PW91 predicts that a two-dimensional structure of ordered Sn₀.₅Ge₀.₅Se (in-plane strain: +1.2%, biaxial) (remark: doubtful: the k-points may have missed a band edge, or a crossing of bands) has an ionization potential (IP) of 4.98 eV.
GW (G0W0 from LDA) gives YTaO₄ (yttrium tantalate) (P4̄m2) a theoretical Eg (direct) of 4.277 eV. When YTaO4 (C2/c) is measured, the band gap is 5.0 eV (transmittance).
PET-OMat-S (machine-learned potential) gives PdNiSi (P6̄2m) ((112̄0) plane strained biaxially by +2%) an E_strain of 6.690 meV per atom and an avg. in-plane stress (+ = tension) of 4.068 GPa.
DFT (PBE) gives NaHSeO₄ (sodium hydrogen selenate) (P2₁/c) (under uniaxial strain of -1.2% in the [001] direction) an average volume per atom of 13.9 Å3/atom. Experiment gives unstrained NaHSeO4 (P21/c) a volume of 13.01 Å³/atom (diffraction).
DFT (PBEsol) predicts that Be₃Cd₂Zn₂Te₇ (R3m) has a calculated density of 5.593 g/cm3, an average nearest-neighbor distance of 2.531 Å, a length of lattice vector a of 4.222 Å, a unit-cell parameter c of 73.61 Å and a mean first-shell distance ⟨R⟩ for the Te site of 2.571 Å.
r2SCAN meta-GGA predicts that SnGe3O8 (P2) (+2% uniaxial strain along [001]) has an average volume per atom of 9.9 Å3/atom.
r2SCAN meta-GGA predicts that Zn₅SSe₃Te (Imm2) has a length of lattice vector a of 4.041 Å, a b-axis length of 4.041 Å, a unit-cell parameter c of 28.38 Å, a calculated density of 5.186 g/cm3 and an average nearest-neighbor distance of 2.449 Å.
DFT (PBEsol) gives Fe₃SnC (Pm3̄m) (remark: doubtful) an electronic density of states near the Fermi level (within about 0.2 eV) of 0.883 states/eV per atom.
DFT (PBE) gives Fe₄Co₃Ni (Cmmm) an average volume per atom of 11.5 Å3/atom.
PET-OMat-S (machine-learned potential) gives chalcopyrite copper gallium diselenide (at p = 3 GPa) (remark: without LO-TO splitting) a highest phonon wavenumber at q = 0 (without LO–TO splitting) of 246 cm⁻¹. In experiments on CuGaSe2 (I-42d) at ambient pressure, the highest zone-centre phonon is 257 cm⁻¹ (polarised infrared reflectivity).
GFN1-xTB (tight binding) gives ordered Zr₀.₂₅Ti₀.₇₅O₂ (C222) (under uniaxial strain of +2% in the [001] direction) (remark: doubtful) a hole effective mass (harmonic mean over directions) of 2.816 m₀.
DFT-LDA predicts that ordered MgS₀.₅Se₀.₅ (P3m1) has a bulk modulus of 54 GPa.
MACE-MPA-0 (machine-learned potential) gives Mn₄HgPb (P6̄m2) (remark: not the ground state) a formation energy of 0.43 eV/atom.
PW91 gives Nb₄CN₃ (P3m1) an electronic density of states near the Fermi level (within about 0.4 eV) of 0.422 states/eV per atom.
DFT-LDA gives a sheet of CuCl an electron affinity (EA) of 4.08 eV.
r2SCAN meta-GGA predicts that Li₂Mn₃VO₈ (R3̄m) has a magnetization M of 0.82 μB/atom.